First-principles data

[DFT (PBE)] titanium mononitride (TiN), ε_biax = +3.6% in the (001) plane (remark: without LO-TO splitting): highest zone-center phonon frequency = 536 cm-1
[PET-OMAD-S+D3(BJ) (machine-learned potential)] InGa3Se4 (P3m1), +2.4% uniaxial strain along [11-20]: lowest optical phonon at the zone centre (negative if imaginary) = 22.88 cm⁻¹
[DFT (PBEsol)] cubic cesium tin tribromide, ε_biax = -0.5% in the (110) plane: energy relative to the unstrained cell = 0.264 meV/atom, mean in-plane stress, positive in tension = -0.184 GPa
[DFT (PBE)] ordered Sn₀.₅Ge₀.₅Se₀.₅Te₀.₅, two-dimensional crystal, uniaxial ΔL/L_0 = +0.8% along the in-plane direction orthogonal to a shortest lattice vector (remark: doubtful): ionization energy = 3.89 eV
[DFT (PBE)] zirconium tantalum telluride Zr₃TaTe₈ (P2/m) (remark: doubtful: the average over energy may be far from the value at the Fermi level itself, and can even change the other way): density of states within about 0.4 eV of the Fermi level = 0.423 states/eV per atom
[CHGNet 0.3.0 (machine-learned potential)] baddeleyite-type TaNO, [001] axis strained uniaxially by -2.4% (remark: without LO-TO splitting): highest zone-center phonon frequency = 704 cm-1; vs experiment: unstrained TaNO (P21/c): highest zone-centre phonon 835 cm⁻¹ (powder, Raman at ambient conditions)
[DFT (PBEsol)] In2Al3P2As3 (R3m): theoretical band gap = 0.87 eV
[PBE+D3(BJ)] ordered W₀.₅Mo₀.₅OS (P-6m2): lattice constant a = 2.971 Å, lattice constant c = 11.25 Å, density = 7.263 g/cm³, mean distance to the nearest neighbour = 2.232 Å, shortest distance from S to its first shell of neighbours = 2.377 Å, longest distance from S to its first shell of neighbours = 2.377 Å